Computed values

crystal; symmetry; system; functional; remark; result; experimental value
antifluorite Li₂O; -; +1.2% biaxial strain in the (001) plane; r2SCAN+D3(BJ); -; volume 8 Å3/atom; unstrained Li2O (Fm-3m): volume 8.18 Å³/atom (diffraction)
Al3 B5 Sb8; P3m1, trigonal; -; r2SCAN+D3(BJ); -; volume 21 Å3/atom; -
hcp Cd; -; -; DFT (LDA); without LO-TO splitting; maximum zone-center phonon frequency (no LO-TO splitting) 96 cm^-1; -
Al2SeS; P63mc; -; r2SCAN+D3(BJ); doubtful: it includes the strain energy of another functional's geometry; formation enthalpy -0.9 eV atom⁻¹; -
In2GaP3; P3m1; +2% biaxial strain in the (0001) plane; GFN1-xTB (tight binding); -; "E(ε) − E(0) 7.602 meV/atom; average in-plane stress (tensile positive) 2.400 GPa"; -
O5 W1 Zr1; Pmc2₁, orthorhombic; -; r2SCAN+rVV10; doubtful: it includes the strain energy of another functional's geometry; formation enthalpy -2.6 eV atom⁻¹; -
Al1 In1 Sb2; P-4m2, tetragonal; +2.4% uniaxial strain along [001], other dimensions held; DFT-PBE; without LO-TO splitting; maximum zone-center phonon frequency (no LO-TO splitting) 294 cm^-1; -
Pt1 Se4 V1; C2/m, monoclinic; -; PBE+D3(BJ); -; volume 20 Å3/atom; -
anatase TiO₂; I4₁/amd, tetragonal; -1.5% biaxial strain in the (001) plane; DFT-PBEsol; -; static εr 39; unstrained TiO2 (anatase, I41/amd): static permittivity 31 (298 K, at 1 MHz)
Hf2Sn2TeS3Se4; -; sheet; DFT-PBE; doubtful: the gap is so narrow that the bands may be crossed or inverted; theoretical lowest direct bandgap 0.174 eV; -
Fe1 H2 Ti1; Pmma, orthorhombic; -; MACE-MPA-0 (machine-learned potential); -; volume 8 Å3/atom; Fe1 H2 Ti1 (P2/m): volume 7.78 Å³/atom (diffraction)
LN-type ZnTiO₃; -; -; DFT-PBE; -; formation enthalpy -2.4 eV atom⁻¹; ZnTiO3 (R-3): formation enthalpy -309.1 kcal/mol (298 K)
D022 VNi3; I4/mmm; at 6 GPa; DFT (LDA); -; theoretical VBM–CBM gap 0.0 eV; -
Mo2 S1 Se3; -; two-dimensional crystal; revPBE; doubtful; valence band maximum below the vacuum level 5.5 eV; -
hexagonal TaSi₂; -; +1.5% uniaxial strain along [1-100]; DFT-r2SCAN; -; "a 4.834 Å; unit-cell parameter c 6.542 Å; mass density 9.001 g/cm^3; average nearest-neighbor distance 2.567 Å; shortest center-to-vertex distance in the Ta coordination polyhedron 2.601 Å; maximum first-shell bond length around tantalum 2.878 Å"; "unstrained TaSi2 (CrSi2 type, P6222): a = 4.773, c = 6.552 Å; unstrained TaSi2 (P6222): density 9.08 g/cm³"
Mo2 Sb1 Te3; P3m1, trigonal; on the lattice of Bi2SbTe3; vdW-DF-C09; -; theoretical VBM–CBM gap 0.0 eV; -
N3 Ta2 W1; P-6, hexagonal; -; MACE-MPA-0 (machine-learned potential); -; volume 11 Å3/atom; -
Ag2 Al1 Co1; P3m1, trigonal; at 5 GPa; DFT-PBEsol; -; ΔV/V -3.500 %; -
In2GaPAs2; Imm2; +0.5% biaxial strain in the (100) plane; DFT-PBE; without LO-TO splitting; maximum zone-center phonon frequency (no LO-TO splitting) 302 cm^-1; -
RuNi3Si4; Pm; -; DFT (LDA); doubtful: it includes the strain energy of another functional's geometry; formation enthalpy -0.6 eV atom⁻¹; -
Cu6 Mg1 Zn1; P4/mmm, tetragonal; -; DFT-PBEsol; -; mean density of states in a window of roughly ±0.2 eV centred on EF 0.293 states/eV per atom; -
Sn3 Th5; P6₃/mcm, hexagonal; -; DFT-PBEsol; -; "G_VRH 36.66 GPa; E_VRH 94.91 GPa; C11 142.9 GPa; C12 71.77 GPa; C13 35.16 GPa; C33 130.0 GPa"; -
Ge1 In2 Na2 S6; Cc, monoclinic; -; revPBE; -; electron effective mass m* 0.31 m_0; -
Sb; Pm-3m, cubic; -; revPBE+D3; -; volume 29 Å3/atom; volume 31.55 Å³/atom (diffraction)